Calculated properties

Ca2Mg5Si8O22(OH)2 (C2/m) by LDA => formation energy -3.10 eV per atom; vs observed: formation enthalpy = -12355 kJ/mol, or -3.1232 eV/atom (tremolite, 298.15 K)
GdIr2 (Fd-3m) by LAK => cell length a 7.645 Å; vs observed: a = 7.55 Å (C15 Cu2Mg type)
monoclinic EuKGeS₄ (P2₁) by r2SCAN+D3 => cell volume per atom 25.6 A^3/atom; vs observed: volume = 25.33 Å³/atom (167 K, diffraction)
monoclinic InKSe₂ (C2/c) by rVV10 (remark: it relaxed far from the starting structure) => formation energy -0.89 eV per atom
cubic PbPd₃ (Pm3̄m) by HSEsol => formation energy -0.47 eV per atom; vs observed: formation enthalpy = -118.4 kJ/mol (high-temperature direct synthesis calorimetry)
Si2ON2 (Cmc21) by optB88-vdW => cell length a 8.929 Å, lattice parameter b 5.508 Å, c-axis lattice parameter 4.878 Å; vs observed: a = 8.891, b = 5.478, c = 4.83 Å (diffraction, on the paper's own axes)
hP12-WB2 (P63/mmc) by r2SCAN => formation energy -0.33 eV per atom
monoclinic MoAg₂I₄O₁₄ (C2/c) by PBEsol => cell length a 12.210 Å, lattice parameter b 5.664 Å, c-axis lattice parameter 17.325 Å, β angle 98.69 deg
Tl3TaS4 (I-43m) by r2SCAN => theoretical bandgap energy 2.89 eV; vs observed: band gap = 2.6 eV
monoclinic zirconia (P2₁/c) by B3LYP => cell length a 5.202 Å, lattice parameter b 5.225 Å, c-axis lattice parameter 5.391 Å, β angle 99.53 deg; vs observed: a = 5.147, b = 5.204, c = 5.313 Å (X-ray powder diffraction, on the paper's own axes)
zircon-type LuPO4 (I41/amd) by RPBE => cell length a 6.976 Å, c-axis lattice parameter 6.029 Å; vs observed: a = 6.792, c = 5.954 Å (zircon)
PbVO2(SeO3)F (Pbca) by revPBE => cell length a 8.502 Å, lattice parameter b 13.915 Å, c-axis lattice parameter 10.240 Å; vs observed: a = 8.147, b = 13.026, c = 9.812 Å (293 K, diffraction, on the paper's own axes)
cubic Al₂Gd (Fd3̄m) by LAK => spin moment at the Gd site 7.28 Bohr magnetons
hexagonal barium manganite (P6₃mc) by PBE => cell length a 5.753 Å, c-axis lattice parameter 4.825 Å; vs observed: a = 5.7, c = 4.816 Å (powder X-ray diffraction)
Magnéli phase tetratitanium heptoxide by SCAN => spin moment at the Ti site 0.29 Bohr magnetons
kyawthuite (bismuth antimonate) (C2/c) by PBEsol => cell volume per atom 13.1 A^3/atom; vs observed: volume = 12.86 Å³/atom (293 K, diffraction)